Computed values

Fe4O5 (I4/m) by harmonic phonons (r2SCAN+U, with PBEsol+U's Born charges) -> lowest ω_opt(Γ) (r2SCAN+U, < 0 if imaginary) 84 cm^-1, highest Γ-point phonon frequency without LO-TO splitting (r2SCAN+U) 548 cm^-1, min ωph(q) over cell-doubling q (r2SCAN+U, < 0 if imaginary) -309 cm^-1, largest imaginary phonon frequency (r2SCAN+U, reported as negative, 0 if none) -309 cm^-1, upper limit of the r²SCAN+U phonon spectrum 600 cm^-1
Rb2NiO2 (I4/mmm) by harmonic phonons (r2SCAN+U, with PBEsol+U's Born charges) -> lowest ω_opt(Γ) (r2SCAN+U, < 0 if imaginary) 60 cm^-1, highest Γ-point phonon frequency without LO-TO splitting (r2SCAN+U) 834 cm^-1, min ωph(q) over cell-doubling q (r2SCAN+U, < 0 if imaginary) 38 cm^-1, largest imaginary phonon frequency (r2SCAN+U, reported as negative, 0 if none) 0 cm^-1, upper limit of the r²SCAN+U phonon spectrum 887 cm^-1, average phonon frequency (r2SCAN+U) 210 cm^-1
garnet-type Mn3Cr2Ge3O12 by harmonic phonons (r2SCAN+U, with PBEsol+U's Born charges) -> lowest ω_opt(Γ) (r2SCAN+U, < 0 if imaginary) 90 cm^-1, average phonon frequency (r2SCAN+U) 380 cm^-1, zero-point energy (r2SCAN+U) 70.6 meV atom⁻¹, upper limit of the r²SCAN+U phonon spectrum 845 cm^-1, r2SCAN+U rms vibrational amplitude of O per Cartesian direction at 0 K 0.0556 Å, mean force constant of the oxygen sublattice at the r²SCAN+U level 248 N/m
inverse trirutile Cr2WO6 (P42/mnm) by harmonic phonons (r2SCAN+U+rVV10, with PBEsol+U's Born charges) -> lowest ω_opt(Γ) (r2SCAN+U, < 0 if imaginary) 96 cm^-1, highest Γ-point phonon frequency without LO-TO splitting (r2SCAN+U) 867 cm^-1, min ωph(q) over cell-doubling q (r2SCAN+U, < 0 if imaginary) 70 cm^-1, largest imaginary phonon frequency (r2SCAN+U, reported as negative, 0 if none) 0 cm^-1, upper limit of the r²SCAN+U phonon spectrum 867 cm^-1, average phonon frequency (r2SCAN+U) 419 cm^-1
In2V2O7 (Fd-3m) by harmonic phonons (r2SCAN+U, with PBEsol+U's Born charges) -> lowest ω_opt(Γ) (r2SCAN+U, < 0 if imaginary) -88 cm^-1, highest Γ-point phonon frequency without LO-TO splitting (r2SCAN+U) 780 cm^-1, min ωph(q) over cell-doubling q (r2SCAN+U, < 0 if imaginary) -139 cm^-1, largest imaginary phonon frequency (r2SCAN+U, reported as negative, 0 if none) -139 cm^-1, upper limit of the r²SCAN+U phonon spectrum 804 cm^-1
FeWO4 (P-1), element: O by harmonic phonons (r2SCAN+U, with PBEsol+U's Born charges) -> lowest ω_opt(Γ) (r2SCAN+U, < 0 if imaginary) 96 cm^-1, highest Γ-point phonon frequency without LO-TO splitting (r2SCAN+U) 888 cm^-1, min ωph(q) over cell-doubling q (r2SCAN+U, < 0 if imaginary) 55 cm^-1, largest imaginary phonon frequency (r2SCAN+U, reported as negative, 0 if none) 0 cm^-1, upper limit of the r²SCAN+U phonon spectrum 907 cm^-1, average phonon frequency (r2SCAN+U) 379 cm^-1 [experiment: FeWO4 (P2/c): highest zone-centre phonon = 875 cm⁻¹ (Raman)]
Gd3CuO6 (P-1) by harmonic phonons (r2SCAN+U, with PBEsol's Born charges) -> lowest ω_opt(Γ) (r2SCAN+U, < 0 if imaginary) 73 cm^-1, highest Γ-point phonon frequency without LO-TO splitting (r2SCAN+U) 629 cm^-1, min ωph(q) over cell-doubling q (r2SCAN+U, < 0 if imaginary) -34 cm^-1, largest imaginary phonon frequency (r2SCAN+U, reported as negative, 0 if none) -34 cm^-1, upper limit of the r²SCAN+U phonon spectrum 648 cm^-1
Sr2Co(BO3)2 (C2/m) by harmonic phonons (r2SCAN+U, with PBEsol+U's Born charges) -> lowest ω_opt(Γ) (r2SCAN+U, < 0 if imaginary) 111 cm^-1, highest Γ-point phonon frequency without LO-TO splitting (r2SCAN+U) 1257 cm^-1, min ωph(q) over cell-doubling q (r2SCAN+U, < 0 if imaginary) 68 cm^-1, largest imaginary phonon frequency (r2SCAN+U, reported as negative, 0 if none) 0 cm^-1, upper limit of the r²SCAN+U phonon spectrum 1372 cm^-1, average phonon frequency (r2SCAN+U) 460 cm^-1
LiNbO3-type ZnTiO3 (R3c), element: Zn by r2SCAN+U, harmonic -> lowest ω_opt(Γ) (r2SCAN+U, < 0 if imaginary) 125 cm^-1, highest Γ-point phonon frequency without LO-TO splitting (r2SCAN+U) 779 cm^-1, min ωph(q) over cell-doubling q (r2SCAN+U, < 0 if imaginary) 97 cm^-1, largest imaginary phonon frequency (r2SCAN+U, reported as negative, 0 if none) 0 cm^-1, upper limit of the r²SCAN+U phonon spectrum 786 cm^-1, average phonon frequency (r2SCAN+U) 355 cm^-1
Ti2VO4 (C2/m) by harmonic phonons (r2SCAN+U, with PBEsol+U's Born charges) -> lowest ω_opt(Γ) (r2SCAN+U, < 0 if imaginary) 191 cm^-1, highest Γ-point phonon frequency without LO-TO splitting (r2SCAN+U) 650 cm^-1, min ωph(q) over cell-doubling q (r2SCAN+U, < 0 if imaginary) 94 cm^-1, largest imaginary phonon frequency (r2SCAN+U, reported as negative, 0 if none) 0 cm^-1, upper limit of the r²SCAN+U phonon spectrum 756 cm^-1, average phonon frequency (r2SCAN+U) 367 cm^-1
Mn2VO5 (C2/m) by harmonic phonons (r2SCAN+U, with PBEsol+U's Born charges) -> lowest ω_opt(Γ) (r2SCAN+U, < 0 if imaginary) 95 cm^-1, highest Γ-point phonon frequency without LO-TO splitting (r2SCAN+U) 929 cm^-1, min ωph(q) over cell-doubling q (r2SCAN+U, < 0 if imaginary) 33 cm^-1, largest imaginary phonon frequency (r2SCAN+U, reported as negative, 0 if none) 0 cm^-1, upper limit of the r²SCAN+U phonon spectrum 991 cm^-1, average phonon frequency (r2SCAN+U) 371 cm^-1
SrMgMn(PO4)2 (P-1) by harmonic phonons (r2SCAN+U, with PBEsol+U's Born charges) -> lowest ω_opt(Γ) (r2SCAN+U, < 0 if imaginary) 54 cm^-1, highest Γ-point phonon frequency without LO-TO splitting (r2SCAN+U) 1148 cm^-1, min ωph(q) over cell-doubling q (r2SCAN+U, < 0 if imaginary) 19 cm^-1, largest imaginary phonon frequency (r2SCAN+U, reported as negative, 0 if none) 0 cm^-1, upper limit of the r²SCAN+U phonon spectrum 1162 cm^-1, average phonon frequency (r2SCAN+U) 454 cm^-1